| crystal | space group | theory | result | observed |
|---|---|---|---|---|
| GeSi13 | R3m | SevenNet-0 (machine-learned potential) | C44 43.95 GPa | - |
| ordered MgSn0.75Si0.25N2 | P3m1, No. 156 | MACE-MPA-0 (machine-learned potential) | C44 59.08 GPa; highest Gamma-point phonon wavenumber of the calculated cell 876.2 cm^-1; MgSiN2–MgSnN2 mixing energy (P3m1 endmembers as reference) -22.07 meV atom⁻¹; VRH Poisson's ratio 0.301; polycrystalline longitudinal sound velocity 6.680 km s⁻¹; aggregate shear-wave velocity VS 3.565 km s⁻¹ | - |
| β-Sn3N4 | - | PET-MAD-S 1.6+D3(BJ) (machine-learned potential) | C44 30.23 GPa; highest Gamma-point phonon wavenumber of the calculated cell 764.1 cm^-1; VRH Poisson's ratio 0.382; Vickers hardness (empirical model) 4.542 GPa; polycrystalline longitudinal sound velocity 5.174 km s⁻¹; aggregate shear-wave velocity VS 2.260 km s⁻¹ | Sn3N4 (Fd-3m): Vickers hardness = 11 GPa (load 1 N) |
| SnSi2Ge3 | I-4m2, No. 119 | SevenNet-0 (machine-learned potential) | C44 18.44 GPa; VRH Poisson's ratio 0.352; Vickers hardness (empirical model) 2.857 GPa; polycrystalline longitudinal sound velocity 4.282 km s⁻¹; aggregate shear-wave velocity VS 2.048 km s⁻¹; θD^el 237.4 K | - |
| bismuth ruthenium iron oxide Bi2RuFeO6 | R3, No. 146 | MACE-MPA-0 (machine-learned potential) | C44 45.10 GPa | - |
| Sn2SiGe3 | P3m1 | PBEsol | C44 32.61 GPa; VRH Poisson's ratio 0.250; Vickers hardness (empirical model) 5.346 GPa; polycrystalline longitudinal sound velocity 4.548 km s⁻¹; aggregate shear-wave velocity VS 2.625 km s⁻¹; θD^el 292.7 K | - |
| silver indium iodide AgInI2 | I4/mcm, No. 140 | PET-OMAD-S (machine-learned potential) | C44 7.31 GPa; highest Gamma-point phonon wavenumber of the calculated cell 133.6 cm^-1; VRH Poisson's ratio 0.348; polycrystalline longitudinal sound velocity 2.260 km s⁻¹; aggregate shear-wave velocity VS 1.091 km s⁻¹; θD^el 115.9 K | - |
| titanium cadmium aluminum carbide Ti4CdAlC2 | P-6m2, No. 187 | PET-OMat-S (machine-learned potential) | C44 54.25 GPa | - |
| SnGe | P63mc | GFN1-xTB (tight binding) | C44 20.05 GPa; VRH Poisson's ratio 0.335; polycrystalline longitudinal sound velocity 4.154 km s⁻¹; aggregate shear-wave velocity VS 2.068 km s⁻¹; θD^el 226.8 K | - |
| ordered CdTe0.125S0.375Se0.5 | R3m, No. 160 | Stillinger-Weber (force field) | C44 30.05 GPa; highest Gamma-point phonon wavenumber of the calculated cell 353.9 cm^-1; Cd2SSe–Cd2TeSe mixing energy (R3m endmembers as reference) 8.579 meV atom⁻¹; VRH Poisson's ratio 0.253; polycrystalline longitudinal sound velocity 4.232 km s⁻¹; aggregate shear-wave velocity VS 2.435 km s⁻¹ | - |
| molybdenum iron cobalt boride Mo4FeCoB4 | P4/m, No. 83 | PET-OMat-S (machine-learned potential) | C44 206.9 GPa; VRH Poisson's ratio 0.285 | - |
| WAlN2 | P3m1 | SevenNet-0 (machine-learned potential) | C44 22.93 GPa; VRH Poisson's ratio 0.392; polycrystalline longitudinal sound velocity 5.269 km s⁻¹; aggregate shear-wave velocity VS 2.219 km s⁻¹; θD^el 329.7 K | - |
| ordered In0.2Ga0.4Al0.4Sb | R3m, No. 160 | MACE-MPA-0+D3(BJ) (machine-learned potential) | C44 19.70 GPa; VRH Poisson's ratio 0.311; Vickers hardness (empirical model) 3.483 GPa; polycrystalline longitudinal sound velocity 4.065 km s⁻¹; aggregate shear-wave velocity VS 2.128 km s⁻¹; θD^el 228.3 K | - |
| aluminum vanadium nitride Al3V3N8 | R3, No. 146 | SevenNet-l3i5 (machine-learned potential) | C44 34.67 GPa | - |
| MnBi2Se2Te2 | R3m, No. 160 | MACE-MPA-0+D3(BJ) (machine-learned potential) | C44 23.14 GPa | - |
| Mg3ZnSi2O8 | P-3m1 | MACE-MPA-0+D3(BJ) (machine-learned potential) | C44 67.35 GPa; VRH Poisson's ratio 0.324; polycrystalline longitudinal sound velocity 7.087 km s⁻¹; aggregate shear-wave velocity VS 3.614 km s⁻¹; θD^el 549.1 K | - |
| Mg2PtAg intermetallic | P4/mmm, No. 123 | MACE-MPA-0 (machine-learned potential) | C44 53.36 GPa; VRH Poisson's ratio 0.315 | - |
| Li3Cl2Br | I4/mmm, No. 139 | LDA | C44 24.06 GPa; VRH Poisson's ratio 0.211; polycrystalline longitudinal sound velocity 4.996 km s⁻¹; aggregate shear-wave velocity VS 3.024 km s⁻¹; θD^el 388.8 K | - |
| Be5Zr intermetallic | P6/mmm, No. 191 | PET-OMAD-S (machine-learned potential) | C44 145.6 GPa; VRH Poisson's ratio 0.165; polycrystalline longitudinal sound velocity 8.136 km s⁻¹; aggregate shear-wave velocity VS 5.156 km s⁻¹; θD^el 777.4 K | - |
| chalcopyrite CdSiAs2 | I-42d, No. 122 | r2SCAN | C44 47.74 GPa; VRH Poisson's ratio 0.283; polycrystalline longitudinal sound velocity 4.784 km s⁻¹; aggregate shear-wave velocity VS 2.632 km s⁻¹; θD^el 302.8 K | - |
| LuY2Ni3Sb3 | P3m1 | PET-OMat-S+D3(BJ) (machine-learned potential) | C44 77.63 GPa; VRH Poisson's ratio 0.230; polycrystalline longitudinal sound velocity 4.953 km s⁻¹; aggregate shear-wave velocity VS 2.934 km s⁻¹; θD^el 354.9 K | - |
| SnSb2Se2Te2 | R3m, No. 160 | LDA | C44 36.47 GPa; VRH Poisson's ratio 0.245 | - |
| barium strontium chloride Ba2SrCl6 | P-62m, No. 189 | MACE-MPA-0 (machine-learned potential) | C44 15.65 GPa; highest Gamma-point phonon wavenumber of the calculated cell 214.9 cm^-1; BaCl2–SrCl2 mixing energy (P-62m endmembers as reference) -1.755 meV atom⁻¹; VRH Poisson's ratio 0.310; polycrystalline longitudinal sound velocity 3.770 km s⁻¹; aggregate shear-wave velocity VS 1.977 km s⁻¹ | - |
| BiSbSe3 | R3m | PBE+D3(BJ) | C44 29.90 GPa; VRH Poisson's ratio 0.241 | - |
| BiSbSe2Te | R3m, No. 160 | MACE-MPA-0+D3(BJ) (machine-learned potential) | C44 19.31 GPa | - |
| chromium titanium hafnium nitride CrTiHfN3 | I4mm, No. 107 | MACE-MPA-0 (machine-learned potential) | C44 68.90 GPa; VRH Poisson's ratio 0.308; polycrystalline longitudinal sound velocity 6.389 km s⁻¹; aggregate shear-wave velocity VS 3.365 km s⁻¹; θD^el 517.1 K | - |
| ordered ZnS0.5Te0.5 | P3m1, No. 156 | WC | C44 17.84 GPa | - |
| Pt2Ni5 | R-3m | EAM (force field) | C44 57.88 GPa; VRH Poisson's ratio 0.347 | - |
| vanadium niobium oxide VNbO4 | P-421m, No. 113 | SevenNet-l3i5 (machine-learned potential) | C44 9.86 GPa; VRH Poisson's ratio 0.405 | - |
| CoPdNi intermetallic | I4mm, No. 107 | EAM (force field) | C44 86.24 GPa | - |
| Ru2Co4PtGe2Si2 | P3m1, No. 156 | MACE-MPA-0 (machine-learned potential) | C44 37.75 GPa; highest Gamma-point phonon wavenumber of the calculated cell 356.7 cm^-1; VRH Poisson's ratio 0.387; polycrystalline longitudinal sound velocity 5.189 km s⁻¹; aggregate shear-wave velocity VS 2.232 km s⁻¹; θD^el 316.6 K | - |
| copper indium selenide CuInSe2 | R3m, No. 160 | PET-MAD-S 1.6 (machine-learned potential) | C44 13.22 GPa | - |